First-principles data

rutile tin(IV) oxide(101) surface (space group P4_2/mnm, tetragonal) (thickness t = 5.3 Å) was studied in r2SCAN+SOC, where its ionization energy equals 7.6 eV. Experiment gives SnO2 (rutile, P42/mnm) an ionisation energy of 8.5 eV. Within r²SCAN, MgPd2Ag6(001) surface (space group C2/m, monoclinic) (thickness t = 6.0 Å) is found to have a surface energy γ of 1.2 J m-2. Within GGA-PBEsol, the (010) surface of RaMg2S3 (space group Immm) (5.2 Å film) is found to have a surface energy γ of 0.4 J m-2. Tin at the bismuth position in BiTlF6 (space group R-3, rhombohedral) (1 out of 4) was studied in r²SCAN, where its unit-cell edge length a equals 5.383 Å, its cell length c equals 16.09 Å, its average of the 6 shortest interatomic distances from the doping site equals 1.996 Å and its per-atom volume change ΔV/V0 equals -1.069 %.